At the RS-DDH level, CaMg2Te3 in P-3m1, trigonal shows a computed band gap Eg of 1.73 eV.

At the mTASK level, Ti4Pt4Pb3Si in Pmm2, orthorhombic shows a computed band gap Eg of 0.94 eV.

According to DFT-HSE06, Ga3Al2Bi3Sb2 in C2, monoclinic (+1.6% biaxial strain in the (001) plane) has a computed band gap Eg of 0.00 eV.

According to DFT-HSE06, Al5N2SbP2 in Cm, monoclinic has a computed band gap Eg of 0.00 eV.

According to N12-SX, In2Ga3Sb3As2 in R3m, rhombohedral has a computed band gap Eg of 0.00 eV.

At the HSE12s+SOC level, Mo3Ru in P4/mmm, tetragonal shows a computed band gap Eg of 0.00 eV. Experimentally, Mo3Ru (phase not stated) has a band gap of 0 eV (a metal, no gap).

According to PBEsol+U, Sr3VO4 in P2/c, monoclinic has a computed band gap Eg of 2.10 eV.

At the optB88-vdW level, Pb2SeTe in R-3m, rhombohedral (-1.5% biaxial strain in the (0001) plane) shows a computed band gap Eg of 0.48 eV. In the lab, unstrained PbSe0.5Te0.5 (alloy, Fm-3m) shows a band gap of 0.3 eV (300 K, optical gap).